* ordered Cd0.75Hg0.25Se0.5Te0.5 (space group Pmm2), As incorporated on the Te sublattice (next to 4 Cd), under -1% of biaxial strain in the (001) plane ({001} on the underlying tetragonal axes), 12.5% As: DFT (LDA) calculated highest occupied to lowest unoccupied eigenvalue gap 0.000 eV
* ordered Zr0.5Ti0.5N (space group P4/mmm), neutral Zr-on-Ti antisite, 32-atom cell: DFT-PBEsol average DOS within approximately ±0.4 eV of the Fermi level 0.379 states/eV per atom
* Y2Zr2O7 (space group Fd-3m): HSE06@PBE calculated energy gap 4.58 eV
* SiO2 (space group P-1), Bi incorporated on the Si sublattice (site 1 of 2), 1 in 12: DFT-PBE net spin magnetic moment per cell 1 μ_B, maximum spin magnetic moment on a single atom 0.217 μ_B
* ScAl2Ru3 (space group P-3m1): DFT-PBEsol (remark: doubtful: it includes the strain energy of another functional's geometry) E_f -0.57 eV per atom
* HfTaS2Te2 (space group P2/m), two-dimensional crystal, 1 layer: r2SCAN+D3(BJ) E_f -1.01 eV per atom
* willemite-II Si3N4 (space group I-43d), O incorporated on the N sublattice, 1 in 16: PBE+D3 (remark: doubtful: it includes the strain energy of another functional's geometry) substitutional energy 0.84 eV
* GeSi5N8 (space group R-3m), neutral N vacancy (next to 4 Si), 28-atom cell, from the pure elements: TPSS (remark: doubtful: it includes the strain energy of another functional's geometry) E_f 5.16 eV
* GeSi5 (space group P-3m1): DFT-PBE a-axis lattice constant 3.907 angstrom, c 19.09 angstrom
* CrCoCu (space group Imm2), (110) surface, 10.1 Å film: DFT (LDA) (remark: doubtful: it includes the strain energy of another functional's geometry) γ_surf 2.67 J m⁻²
* (010) PdNiGeSi surface (space group Pmc21), 6.1 Å film: DFT-PBE average distance from each atom to its closest neighbor 2.373 angstrom, geometric slab thickness excluding atomic radii 4.764 angstrom, shortest nearest-neighbor distance 2.339 angstrom
* CdZrCSe (space group P3m1), Hf incorporated on the Zr sublattice, 1 in 9: hybrid DFT (HSE06) calculated max. energy gap near EF 1.558 eV, calculated highest occupied to lowest unoccupied eigenvalue gap 1.558 eV
* ZrSnTe4 (space group P3m1), neutral Zr monovacancy, 24-atom cell, from the pure elements: PBE+D3(BJ) E_f 4.06 eV
* Ti3Mo3C4Si2 (space group P3m1), Hf incorporated on the Mo sublattice (site 2 of 3), 11.1% Hf: DFT-PBEsol a-axis lattice constant 3.051 angstrom, c 17.58 angstrom, average distance from the impurity site to the 3 nearest atoms 2.210 angstrom, per-atom volume change ΔV/V0 1.167 %
* InSbSe3 (space group R3m), sheet, 2 layers: hybrid DFT (HSE06) (remark: doubtful) valence band maximum below the vacuum level 6.21 eV
* wurtzite InAs (space group P63mc), neutral Ar interstitial, 36-atom cell: hybrid DFT (HSE06) calculated max. energy gap near EF 0.559 eV, calculated highest occupied to lowest unoccupied eigenvalue gap 0.559 eV; vs lab value: InAs (wurtzite, P63mc): band gap 0.48 eV (nanostructure, 10 K, polarized photocurrent spectroscopy)
* (0001) beta-Sn3N4 surface (space group P63/m), 6.9 Å film: DFT-PBE valence band maximum below the vacuum level 5.19 eV; vs lab value: Sn3N4 (Fd-3m): ionisation energy 5.9 eV (film)
* WTi3Se5Te2S (space group P3m1): rVV10 cell volume per atom 23.2 A^3/atom
* (100) ordered GaAs0.4Sb0.6 surface (space group Imm2), 4.2 Å film: HSEsol electron affinity 3.73 eV
* Al2NP (space group P3m1): PET-OMAD-S (machine-learned potential) lowest optical phonon frequency at Γ (imaginary shown as negative) 141.2 cm^-1
* (11-20) In2GaSbAs2 surface (space group P3m1), 6.6 Å film: HSEsol valence band maximum below the vacuum level 5.28 eV
* (11-20) hexagonal WSi2 surface, 10.0 Å film: DFT-PBE electron work function 4.52 eV; vs lab value: WSi2 (I4/mmm): work function 4.7 eV (approximate mid-value of reported values)
* (11-20) Hf2Ti2C3N surface (space group R-3m), 7.9 Å film: DFT (LDA) (remark: doubtful: it includes the strain energy of another functional's geometry) γ_surf 3.75 J m⁻²
* GaTe (space group R3m), two-dimensional crystal, 3 layers: PBE+D3(BJ) cleavage energy 0.33 J m⁻²